crystal & symmetry & system & theory & remark & result & measured \\
\hline
rhombohedral Co$_2$CuAl$_2$ & R$\bar{3}$m & -2.4% biaxial strain in the (0001) plane & DFT (PBE) & doubtful & shortest Co–neighbor distance in the first coordination shell 2.464 angstrom; ε$_⊥$ (normal to the (0001) plane) 1.616 % & - \\
trigonal Y$_3$C$_2$Br & P$\bar{3}$m1 & -1.5% biaxial strain in the (0001) plane & DFT (LDA) & - & strain energy 6.185 meV/atom; mean biaxial stress (tension positive) -3.572 GPa & - \\
trigonal Ni$_2$PI & P3m1 & - & MACE-MPA-0 (machine-learned potential) & doubtful: it relaxed to a cell whose proportions differ from the given one's by over 8% & Hill-averaged shear modulus G$_H$ 9.61 GPa; Young's modulus (Voigt–Reuss–Hill average) 25.48 GPa; stiffness matrix element C11 66.08 GPa; stiffness matrix element C12 34.22 GPa; stiffness matrix element C13 8.03 GPa; stiffness matrix element C33 25.14 GPa & - \\
tetragonal ZrPbS & P4/nmm & - & DFT (PBE) & doubtful & electronic density of states at the Fermi level N(E$_F$) 0.382 states/eV per atom & - \\
BaSrHf2O6 & Fm-3m & -0.8% biaxial strain in the (110) plane & DFT (PBEsol) & - & mean biaxial stress (tension positive) -2.886 GPa & - \\
tetragonal NaCu$_4$S$_3$ & P4/mmm & - & PET-OMat-S (machine-learned potential) & - & heat of formation -0.36 eV atom⁻¹ & - \\
rhombohedral ZrWN$_2$ & R$\bar{3}$m & - & PW91 & - & density of electronic states g(E) within roughly 0.2 eV on either side of the Fermi level 0.475 states/eV per atom; ⟨v$_F$⟩ 5.940 10⁵ m/s & - \\
tetragonal LaRu$_2$Cd$_2$B & P4/mmm & - & DFT (PBEsol) & - & computed bandgap energy 0.00 eV & - \\
rock-salt NaF & Fm-3m & -2% uniaxial strain along [110] & DFT (LDA) & - & strain energy 1.227 meV/atom; σ$_{uniaxial}$ (tensile > 0) -1.721 GPa & - \\
ZrSSe & - & 2D sheet, +1% biaxial strain in its plane & optB86b-vdW & doubtful & E$_{vac}$ − E$_{CBM}$ 5.29 eV & - \\
tetragonal CaMgSi & P4/nmm & - & PET-OMAD-S (machine-learned potential) & - & cell volume per atom 22.7 Å^3/atom & CaMgSi (Pnma): volume = 22.93 Å³/atom (296 K, diffraction) \\
InGaAs2 & R3m & on the lattice of InGaP2 & PET-MAD-S 1.6 (machine-learned potential) & - & minimum optical phonon frequency ω$_{min}$ at the Γ point (imaginary modes negative) 39.80 cm^-1 & - \\
monoclinic ordered In$_{0.75}$Ga$_{0.25}$As$_{0.5}$Sb$_{0.5}$ & Cm & -1.2% biaxial strain in the (010) plane & DFT (r2SCAN) & - & strain energy 2.783 meV/atom; mean biaxial stress (tension positive) -1.229 GPa & - \\
tetragonal ordered ZnS$_{0.5}$Se$_{0.5}$ & P$\bar{4}$m2 & - & PBE+D3 & doubtful: it includes the strain energy of another functional's geometry & ΔE (vs. P3m1 phase) -4.81 meV/atom & - \\
orthorhombic InOBr & Pmmn & +1.5% uniaxial strain along [010] & PBE+D3(BJ) & - & cell volume per atom 21.8 Å^3/atom & - \\
tetragonal ordered TiGaSn$_{0.5}$Ge$_{0.5}$ & P4mm & - & DFT (PBEsol) & - & heat of formation -0.37 eV atom⁻¹ & - \\
SiGe & I-4m2 & -2.4% biaxial strain in the (001) plane & GFN1-xTB (tight binding) & - & strain energy 10.58 meV/atom; mean biaxial stress (tension positive) -3.135 GPa & - \\
DyNi₉In₂ & No. 127 & - & DFT (PBE) & - & heat of formation -0.22 eV atom⁻¹ & - \\
FeCoO2 & P3m1 & - & DFT (r2SCAN) & - & magnetic moment per atom 1.75 Bohr magnetons per atom & - \\
trigonal In$_2$Ga$_3$AlN$_6$ & P3m1 & - & HSE06@PBE & - & computed E$_g$ (direct) 1.639 eV & - \\
tetragonal Li$_2$BaTa$_2$O$_7$ & I4/mmm & -1.5% uniaxial strain along [110] & DFT (PBEsol) & - & cell volume per atom 12.0 Å^3/atom & - \\
monoclinic TiV$_3$Co$_4$Si$_4$ & Pm & -1.6% uniaxial strain along [100] & PET-OMat-S (machine-learned potential) & - & cell volume per atom 12.2 Å^3/atom & - \\
hexagonal Ni$_4$HgGe & P$\bar{6}$m2 & - & PET-OMat-S (machine-learned potential) & - & heat of formation 0.05 eV atom⁻¹ & - \\
cubic perovskite AgTaO$_3$ & - & - & DFT (PBEsol) & - & electron band mass 0.32 m₀ & - \\
trigonal YInN$_2$ & P3m1 & on the lattice of ScInN2 & DFT (PBE) & doubtful & static relative permittivity 11.8 & - \\
ZrTa7C8 & P2/m & - & optB88-vdW & - & density of electronic states g(E) within roughly 0.4 eV on either side of the Fermi level 0.318 states/eV per atom & - \\
half-Heusler YPdBi & F$\bar{4}$3m & - & SevenNet-l3i5 (machine-learned potential) & - & cell volume per atom 25.5 Å^3/atom & - \\
BN & Fmm2 & -2.4% uniaxial strain along [100] & rVV10 & - & harmonic mean of the directional hole effective masses 0.925 m₀; strain energy 14.21 meV/atom; σ$_{uniaxial}$ (tensile > 0) -20.75 GPa & - \\
cubic La$_2$RuAlO$_6$ & Fm$\bar{3}$m & - & DFT (PBEsol) & - & ρ 7.340 g/cm^3; nearest-neighbor distance averaged over all atoms 2.042 angstrom; unit cell dimension a 7.687 angstrom; average nearest-neighbor distance at the 6-coordinate Ru site 1.986 angstrom & - \\
orthorhombic ordered PbZr$_{0.5}$Ti$_{0.5}$O$_3$ & Pmm2 & - & DFT (PBE) & doubtful & harmonic mean of the directional hole effective masses 0.541 m₀ & - \\
orthorhombic TiNbMo$_2$ & Imm2 & -1.6% uniaxial strain along [100] & DFT (PBEsol) & - & density of electronic states g(E) within roughly 0.2 eV on either side of the Fermi level 0.821 states/eV per atom; ⟨v$_F$⟩ 4.562 10⁵ m/s; strain energy 3.397 meV/atom; σ$_{uniaxial}$ (tensile > 0) -4.218 GPa & - \\
tetragonal Ba$_3$ZrHf$_2$O$_9$ & P4/mmm & - & SevenNet-0 (machine-learned potential) & - & heat of formation -3.37 eV atom⁻¹ & - \\